Computed values

When ordered Ta₀.₃₇₅Nb₀.₆₂₅N (Imm2) is calculated with PET-OMAD-S (machine-learned potential) (remark: without LO-TO splitting), the highest phonon wavenumber at q = 0 (without LO–TO splitting) is 664 cm-1.
When MgCdZn2O4 (Amm2) (-1.2% biaxial strain in the (001) plane) is calculated with PBE, the cell parameter a is 3.314 Å, the b-axis length is 7.898 Å, the cell parameter along the c axis is 8.467 Å, the ρ is 4.967 g/cm³, the mean nearest-neighbour distance is 2.006 Å and the shortest O nearest-neighbour distance is 1.982 Å.
We ran GLLB-SC on Al₃As₂P (P3m1) ([112̄0]–[0001] shear strain: +3%) and found that its theoretical E_g^dir is 3.273 eV.
When PtNiGe2 (Pmc21) (-2% uniaxial strain along [001]) is calculated with PET-OMat-S (machine-learned potential), the volume per atom is 15.2 Å3/atom.
When gray antimony (Sb) (uniaxially strained by +1% along [112̄0]) is calculated with PBE, the volume per atom is 32.8 Å3/atom. As measured, unstrained Sb (R-3m) has a volume of 30.14 Å³/atom (diffraction).
We ran PBE on NaBiS2 (R-3m) (-0.8% biaxial strain in the (0001) plane) and found that its volume per atom is 24.2 Å3/atom.
When Cr₄FeMgO₈ (Imm2) is calculated with PBE, the longest Fe bond length in the first coordination shell is 1.986 Å.
When Fe₅Ni₂ (C2/m) (ε_biax = +1.2% in the (001) plane) is calculated with EAM (force field), the volume per atom is 11.3 Å3/atom.